RPBE ΔSCF on r2SCAN+rVV10 geometries predicts that a surface Ti atom (bonded to 5 N, and to Cl of the adsorbate; level with the adsorbate-free surface's top heavy atom) beside reacted SiMe3Cl (split into C3H9Si (on N and Ti) and Cl (on Ti)) on bare TiN(100) surface (surface concentration Γ = 0.86 nm⁻²) (remark: its lab check passed, but had no case like this; other products may be lower) has a core-level Ti 2p3/2 binding-energy shift (relative to the substrate's own line) of 0.35 eV.
CCSD(T)//ωB97X-D3(BJ) gives the gas-phase dissociative electron attachment e⁻ + GaHMe → GaH + CH3⁻ (remark: not checked against measurements) a thermochemical threshold energy at 0 K of 1.36 eV.
LAK on r2SCAN geometries predicts that a Ga atom (bonded to 5 O at 1.81 to 2.30 Å) (the higher in coupling of 2 such) in amorphous Ga2O3 (defect-free, quenched sample 1) (remark: such values missed their lab check; a learned potential made the glass) has a quadrupole coupling C_Q of ⁷¹Ga of 17.4 MHz.
HSE06-D3(BJ)//r2SCAN+rVV10 with a ωB97M-V cluster correction gives the etch step (*Si)2(*SiBr)SiBr + Br2(g) → (*Si)2SiBr2 + *SiBr2 (Br2 breaking the Si-Si dimer bond) on (2×1) Si(100) with Br on every dimer atom, one each (1.18 nm² supercell) (remark: r2SCAN+rVV10 missed its lab check on barriers; a lower path may exist) an activation barrier (from the adsorbed state) of 1.18 eV, a transition-state energy (relative to the separated reactants) of 0.96 eV and an overall barrier (largest rise from any state to a later one) of 1.18 eV.
r2SCAN+rVV10 predicts that the band of the O-H stretch of OH bonded to two Al (the lower in wavenumber of 2 such; 7 modes per cell) on hydroxyl-covered (0001) face of alpha-Al2O3 with 15.3 bridged OH groups/nm² (1.4 nm² surface cell) (remark: not checked against measurements) has an infrared intensity (per cell, field normal to the surface) of 49 km/mol.
r²SCAN gives wurtzite Al0.67Sc0.33N co-doped with Zn (4.17% of cation sites) and Ti (4.17% of cation sites) (σ = 0, Al28Sc16Ti2Zn2N48 SQS (one configuration), lowest path found for P reversal of 48 f.u., no constraint on the path) (remark: not checked against measurements; its saddle is one of uniform reversal) a switching barrier of 61.7 meV per formula unit.
HSE predicts that an O atom (bonded to 2 Si at 1.62 to 1.65 Å with an angle of 140°; 3.3 Å from the defect's centre; 1.0 Å into the amorphous SiO2 from the Si/SiO2 interface at the channel's lower face) at a Si dangling bond (backed by three Si) (charge 0; spin moment 1 μB; 0.7 Å into the Si from the Si/SiO2 interface at the channel's lower face) in a stack of Si(001)/SiO2/HfO2 structure with aluminum incorporated in the gate dielectric (remark: one small model of the interface) has an intrinsic-atomic-orbital (IAO) charge of O (ground state) of -0.90 e.
r2SCAN-D4//ωB97X-D3(BJ) gives the gas-phase dissociative electron attachment e⁻ + BMe2(AsH3) → BMe(AsH3) + CH3⁻ (remark: not checked against measurements; a ground state's spin is unsure; the neutral has a lower form) a thermochemical threshold energy at 0 K of 3.93 eV.
HSE06 on r2SCAN geometries predicts that an O atom (bonded to 3 In at 2.03 to 2.10 Å) in amorphous In-Ga-Zn oxide (In:Ga:Zn = 3:1:1) (defect-free, quenched sample 2) (remark: such values missed their lab check; a learned potential made the glass) has a quadrupole coupling C_Q of ¹⁷O of 5.22 MHz.
r²SCAN gives the Sc-H pair (Sc(Si)–H(i)) in 4H-SiC (4H polytype, charge 0, Cs symmetry, local vibrational mode: the 2nd highest of 4, a bend or wag of H across its bond to C) a harmonic wavenumber of 1019 cm-1.
transition-state theory on HSE06-D3(BJ)//r2SCAN+rVV10 gives MoOCl4 adsorbed on α-cristobalite SiO2(101) with 4.9 Si-H per nm² (1.63 nm² cell, gas at 10 Pa) (remark: not checked against measurements) a log10 of the equilibrium fractional coverage by the intact molecule, ignoring reactions (250 °C) of -7.0.
HSE06 on r2SCAN+rVV10 geometries predicts that AbA/BaB/AcA/BaB/AbA-stacked 5-layer WSe2 (stacking listed bottom to top, anions in uppercase) (remark: not checked against measurements) has a mean electrostatic potential at layer 2's atoms minus layer 1's (from the bottom) of 7.1 mV, a mean electrostatic potential at layer 3's atoms minus layer 2's (from the bottom) of -43.8 mV, a mean electrostatic potential at layer 4's atoms minus layer 3's (from the bottom) of 43.8 mV and a mean electrostatic potential at layer 5's atoms minus layer 4's (from the bottom) of -7.1 mV.
RPBE + defect scattering theory predicts that Si on Ir's site in IrAl (Pm-3m) (remark: not checked against measurements; spin-orbit coupling would change it) has a residual resistivity in the dilute limit of 34.5 μΩ cm per at.%.
scalar-relativistic r2SCAN predicts that a neutral V atom interacting with a neutral La atom in vacuum (lowest of the calculated electronic states) has an energy of the next electron configuration found above the lowest (1.1 Å apart) of 0.29 eV, an energy of the next electron configuration found above the lowest (1.2 Å apart) of 0.43 eV, an energy of the next electron configuration found above the lowest (1.3 Å apart) of 0.34 eV, an energy of the next electron configuration found above the lowest (1.4 Å apart) of 0.58 eV, an energy of the next electron configuration found above the lowest (1.5 Å apart) of 0.55 eV and an energy of the next electron configuration found above the lowest (1.6 Å apart) of 0.53 eV.
B2GP-PLYP-D3(BJ)//ωB97X-D3(BJ) gives the gas-phase dissociation AlMe2(OEt) → AlMe(OEt) + CH3 (remark: not checked against measurements) a bond dissociation energy at 0 K of 3.44 eV.
RPBE on rescaled r2SCAN geometries gives Al3Sc (Pm-3m, No. 221) a formation energy of -0.4 eV/atom. Experiment gives it a formation enthalpy of -174 kJ/mol (L12 ordered cubic, 300 K).